First-principles data

According to DD-r2SCANH, substitutional vanadium on the Ge site in MgGeAs2 (I-42d, No. 122) (1 out of 8) has a calculated widest gap near the Fermi level of 0.827 eV, a calculated gap between filled and empty levels of 0.827 eV, a net spin moment of the cell of 1 μB and a largest spin moment on one atom of 1.214 μB.

At the HSE06+D3(BJ) level, the N_O defect (1-fold site) in CrAgO3F (C2/m, No. 12) (1 out of 12) (remark: doubtful) shows a calculated widest gap near the Fermi level of 1.458 eV, a calculated gap between filled and empty levels of 1.458 eV, a net spin moment of the cell of 1 μB and a largest spin moment on one atom of 0.609 μB.

At the B1WC level, Bi2CdK4 (R-3m, No. 166) shows a calculated widest gap near the Fermi level of 1.083 eV and a calculated gap between filled and empty levels of 1.083 eV.

In the lab, TaYO4 (P2/c) shows a band gap of 5.1 eV (powder, absorption edge and luminescence excitation). According to HSE06, M'-type TaYO4 has a calculated widest gap near the Fermi level of 5.764 eV and a calculated gap between filled and empty levels of 5.764 eV.

According to r²SCAN, the Hg_In defect (6-fold site) in brownmillerite In2Sr2O5 (1 out of 8) (remark: doubtful: two programs disagree under PBEsol) has a calculated widest gap near the Fermi level of 0.409 eV.

According to r2SCAN+D3(BJ)-ATM, a sheet of GeGaSbSe has a calculated widest gap near the Fermi level of 1.049 eV and a calculated gap between filled and empty levels of 1.049 eV.

At the GGA-PBEsol level, the V_O^0 defect in Cs2TeO2F4 (C2/m, No. 12) (36-atom host supercell) shows a calculated widest gap near the Fermi level of 3.170 eV and a calculated gap between filled and empty levels of 3.170 eV.

According to HSE06, ZnMg2O3 (Cmmm, No. 65) has a calculated widest gap near the Fermi level of 4.032 eV and a calculated gap between filled and empty levels of 4.032 eV.

When undoped GaInP2 (alloy, F-43m) is measured, the band gap is 1.9 eV (295 K). At the LDA level, the Al_Ga defect (site 3 of 3) in GaInP2 (P-4m2, No. 115) (1 out of 8) shows a calculated widest gap near the Fermi level of 0.748 eV and a calculated gap between filled and empty levels of 0.748 eV.

According to HSE06, a neutral Rb vacancy in RbK2Cu3As2 (R-3m) (32-atom cell) has a calculated widest gap near the Fermi level of 1.651 eV and a calculated gap between filled and empty levels of 0.000 eV.

When Ga0.75Al0.25As (alloy, F-43m) is measured, the band gap is 1.81 eV (film, 300 K, direct, reflectivity). According to HSE06, the Te_As defect (site 6 of 8) in AlGa3As4 (P3m1, No. 156) (1 out of 24) has a calculated widest gap near the Fermi level of 1.161 eV and a calculated gap between filled and empty levels of 0.000 eV.

According to B1WC, Bi2Sr3 (R-3, No. 148) has a calculated widest gap near the Fermi level of 0.529 eV and a calculated gap between filled and empty levels of 0.529 eV.